Calculated properties

Formula; Symmetry; System; experiment; Method; Remark; Result
ZrSiGe; Pm, no. 6; -; -; SevenNet-l3i5 (machine-learned potential); -; K0 116 GPa
FeC6Sn2N6; P-3, no. 147; 2D form, 2 layers thick; -; rVV10; -; CBM depth below vacuum 1.80 eV
Mg3Ca4; R-3, no. 148; (11-20) face, 14.9 Å slab; -; r²SCAN; -; "mean distance to the closest neighbouring atom 3.330 angstrom; separation of the film's two opposite outermost atomic planes 14.02 angstrom; min. internuclear distance 3.154 angstrom"
Zr3SeTe5; P3m1, no. 156; neutral missing zirconium atom (site 3 of 3), calculated in a cell of 36 atoms; -; rVV10; -; "average outward breathing displacement of the defect's nearest neighbours -0.054 angstrom; displacement d_max of the most displaced host atom 0.095 angstrom"
Rh3Cr2; I4/mmm, no. 139; -; -; r²SCAN; doubtful: a missing or small moment may come from starting with too little spin, or none; formation energy from the elements 0.04 eV atom⁻¹
AlCuZr; P-6m2, no. 187; -; -; r²SCAN; -; "a 4.217 angstrom; lattice parameter c 6.565 angstrom"
Bi2Sb4S3Te6; Cm, no. 8; 2D form, number of layers: 1; -; r2SCAN+D3(BJ); -; formation energy from the elements -0.16 eV atom⁻¹
V4W2O11N; Cm, no. 8; -; -; HSEsol; -; "density of electronic states g(E) within roughly 0.4 eV on either side of the Fermi level 0.007 states/eV per atom; maximum local spin moment 1.599 μ_B"
TaWV2S8; P-6m2; neutral H interstitial, 36-atom cell, from the pure elements; -; LDA; doubtful: it includes the strain energy of another functional's geometry; formation energy E_f -0.60 eV
NbSc19Ge12; P312, no. 149; -; -; r²SCAN; -; "a 7.934 angstrom; lattice parameter c 11.68 angstrom"
Ga3Co2Mn; P4/mmm, no. 123; -; -; r²SCAN; -; magnetization M 0.44 μB/atom
Zn2CaNa2O4; C2/m, no. 12; neutral missing oxygen atom (next to 1 Zn), calculated in a cell of 27 atoms; -; r2SCAN-L; -; "calculated widest DOS gap near the Fermi level EF 1.745 eV; calculated energy gap between occupied and unoccupied states 1.745 eV"
Pt5FeV2; Cmmm, no. 65; -; -; MACE-MPA-0 (machine-learned potential); -; "isotropic aggregate VS 2.739 km/s; elastic-constant Debye temperature TD 372.4 K"
Fe5Pt; R-3m; (11-20) surface, 3.9 Å film; -; HSE; "not the ground state; doubtful"; spin polarisation near the Fermi level -5.57 %
SnZrS3Se; Pmn2_1, no. 31; 2D form, 5 layers thick; -; r2SCAN+D3(BJ)-ATM; -; energy of cleavage 0.25 J/m²
Ag7InSn2; C2/m; -; -; r²SCAN; -; formation energy from the elements 0.04 eV atom⁻¹
TaZr3Te8; R-3m, no. 166; -; -; rVV10; -; K0 29 GPa
Al5Ni4Ta; P4/mmm, no. 123; -; -; GGA-PBEsol; -; K0 172 GPa
ZnAgY4; P4/mmm, no. 123; (1 0 1) face, 10.2 Å slab; -; HISS; -; calculated bandgap 0.00 eV
La2Ir4CuSi3; P-4m2; neutral Ir vacancy (site 2 of 3), 30-atom cell, from the pure elements; -; MS-B86bl; doubtful: it includes the strain energy of another functional's geometry; formation energy E_f 2.59 eV
RhTa; Pmma, no. 51; tungsten incorporated on the tantalum sublattice (site 1 of 2), 1-in-12 replacement; -; r²SCAN; -; density of electronic states g(E) within roughly 0.4 eV on either side of the Fermi level 0.745 states/eV per atom
Pb4SnS5; C2/m; -; Pb0.8Sn0.2S (alloy, Pnma): band gap = 1.22 eV (295 K, diffuse reflectance); HSE; -; "calculated widest DOS gap near the Fermi level EF 0.583 eV; calculated energy gap between occupied and unoccupied states 0.583 eV"
Zr3Hf2C2N3; I4/mmm, no. 139; (1 1 0) face, 9.2 Å slab; -; HSE; doubtful: it includes the strain energy of another functional's geometry; E_surf 1.59 J/m²
Zn2SeO3; Pn-3m, no. 224; -; -; LDA; -; formation energy from the elements -0.23 eV atom⁻¹